First-principles data

crystal	space group	theory	remark	volume [Å3/atom]	lab value
Sr2TiMoO6	P4/mmm	DFT-HSE06	doubtful: a missing or small moment may come from starting with too little spin, or none	12.1	-
V2B3	No. 63	PET-MAD-S 1.6 (machine-learned potential)	-	8.2	volume 8.41 Å³/atom (diffraction)
SnV2	No. 139	DFT (LDA)	-	15.0	-
Sn3Mg4	No. 71	DFT-PBEsol	-	23.0	-
GaAlBe2Si2N6	No. 1	mBEEF	-	9.1	-
Al3Sc2Ge2	No. 12	DFT-HSE06	-	17.7	-
V2NiMnO7	No. 5	PET-OMat-S (machine-learned potential)	not the ground state	12.7	-
Sc6Te3SeS2	C2/m	DFT-r2SCAN	-	21.8	-